Crystal; Symmetry; Case; Theory; Remark; Result; observed
WS2; -; sheet; Stillinger-Weber (force field); -; lowest ω_opt(Γ) (< 0 if imaginary) 276.8 cm^-1; -
ordered In0.75Ga0.25As; Pm; -; DFT (PBE); -; cell volume per atom 28.1 Å^3/atom; -
fcc Ir; -; -; DFT (PBE); -; "DOS near E_F (about ±0.2 eV) 0.966 states/eV per atom; average band velocity magnitude at E_F 7.552 10⁵ m/s; arithmetic mean of the Voigt and Reuss shear moduli 219.5 GPa; E_Hill 544.5 GPa; elastic modulus C11 584.6 GPa; elastic modulus C12 232.3 GPa"; shear modulus 210 GPa (fcc), Young's modulus 524 GPa (annealed), C11 580 GPa (single crystal, 300 K), C12 242 GPa (single crystal, 300 K)
MnAuP; P-62m; lattice parameters set to CuMnP values; DFT (PBEsol); -; "mean nearest-neighbor separation 2.210 angstrom; ⟨d_NN⟩ (Au site, 4-fold coordination) 2.259 angstrom"; -
GaIr4Zr; F-43m; -; DFT-LDA; -; ΔE_f -0.26 eV per atom; -
AlSc2InN4; P-4m2; (001)-plane biaxial strain: +1.5%, cell clamped out of plane; DFT (PBEsol); doubtful; m_h* (harmonic average over directions) 8.036 m0; -
Sn2Ge2SeTe3; Cm; -0.75% axial strain in the [001] direction; DFT (PBE); doubtful: the gap is so narrow that the bands may be inverted; conduction-band effective mass 0.22 m0; -
FeSi-type RuSi; P213; -1.5% uniaxial strain along [111]; vdW-DF-cx; -; "strain energy 3.265 meV/atom; stress along the uniaxial loading direction (positive for tension) -5.357 GPa"; -